Task: estimate the DFT (LDA) result for MoReS2Te2 in P-6m2 (at a pressure of 3 GPa).
Answer: density of states within about 0.2 eV of the Fermi level 0.416 states/eV per atom

Q: What does DFT (LDA) give for SrSnO2 in Cmc21 (remark: doubtful: it includes the strain energy of another functional's geometry)?
A: The formation energy is -2.27 eV per atom.

Task: estimate the DFT-PBEsol result for Hf2N2S in P-3m1.
Answer: volume 13.9 Å³ per atom

Q: What does DFT-PBEsol give for cubic SrSnO3?
A: The volume is 13.4 Å³ per atom.
Measurements on SrSnO3 (Pnma) find a volume of 13.13 Å³/atom (diffraction).

Task: estimate the rVV10 result for In2NCl in P3m1.
Answer: density 4.782 g/cm³, mean distance to the nearest neighbour 2.483 Å, lattice constant a 3.633 Å, lattice constant c 33.91 Å and mean distance from the In site to its 3 nearest neighbours 2.483 Å

Q: What does DFT-r2SCAN give for BaCaZrTiO6 in F-43m (on the lattice of SrCaZrTiO6)?
A: The theoretical band gap is 2.90 eV.

Task: estimate the DFT-HSE06 result for double perovskite Ba2ScNbO6 ((001)-plane biaxial strain: -0.8%).
Answer: theoretical smallest direct gap 4.231 eV

Task: estimate the DFT-r2SCAN result for ordered Mg0.375Zn0.625O in Pm.
Answer: hole mass (harmonic mean over directions) 0.958 m_e